Calculated properties

When AlMn3V2 [No. 123] is calculated with r2SCAN (remark: doubtful; without LO-TO splitting), the highest zone-center phonon is 311 cm⁻¹.
We ran HSE06 on Ge2Zn3O5 [No. 8] (remark: without LO-TO splitting) and found that its highest zone-center phonon is 680 cm⁻¹.
We ran PET-OMAD-S (machine-learned potential) on BeCd2ZnTe4 [R3m] (+1% biaxial strain in the (0001) plane) (remark: without LO-TO splitting) and found that its highest zone-center phonon is 460 cm⁻¹.
We ran PBEsol on AlB2P3 [No. 156] (remark: without LO-TO splitting) and found that its highest zone-center phonon is 746 cm⁻¹.
We ran PBEsol on InAlN2 [No. 115] (+3% axial strain in the [100] direction) (remark: without LO-TO splitting) and found that its highest zone-center phonon is 624 cm⁻¹.
We ran SOGGA on AgLiO [No. 216] (remark: without LO-TO splitting) and found that its highest zone-center phonon is 268 cm⁻¹.
We ran r²SCAN+D3(BJ)-ATM on Cd5MgS2Te4 [No. 156] (remark: without LO-TO splitting) and found that its highest zone-center phonon is 369 cm⁻¹.
When SnHgK2Te4 [No. 121] (lattice fixed to that of Rb2HgSnTe4) is calculated with PET-OMAD-S (machine-learned potential) (remark: without LO-TO splitting), the highest zone-center phonon is 181 cm⁻¹.
We ran PBEsol on Al3P2As [P-4m2] (at 4 GPa) (remark: without LO-TO splitting) and found that its highest zone-center phonon is 482 cm⁻¹.
We ran MACE-MPA-0 (machine-learned potential) on FeRuHfSc [No. 216] (remark: without LO-TO splitting) and found that its highest zone-center phonon is 236 cm⁻¹.
When BiLuO4 [No. 15] is calculated with HSE06 (remark: without LO-TO splitting), the highest zone-center phonon is 669 cm⁻¹.
When Te [No. 152] is calculated with vdW-DF3-opt1 (remark: doubtful: it relaxed to a cell whose proportions differ from the given one's by over 8%; without LO-TO splitting), the highest zone-center phonon is 125 cm⁻¹. Experimentally, Te (P3121) has a highest zone-centre phonon of 141 cm⁻¹ (Raman at room temperature).
When GaPtZrLi [No. 216] ((001) biaxial strain, ε_∥ = +4.5%, ε_⊥ = 0) is calculated with PBEsol (remark: without LO-TO splitting), the highest zone-center phonon is 351 cm⁻¹.
When BeCN2 [No. 119] is calculated with LDA (remark: without LO-TO splitting), the highest zone-center phonon is 2193 cm⁻¹.
When TaN [No. 189] (under 6 GPa) is calculated with HSE06 (remark: without LO-TO splitting), the highest zone-center phonon is 735 cm⁻¹.
We ran HISS on CuTaTi [No. 129] (under 6 GPa) (remark: without LO-TO splitting) and found that its highest zone-center phonon is 275 cm⁻¹.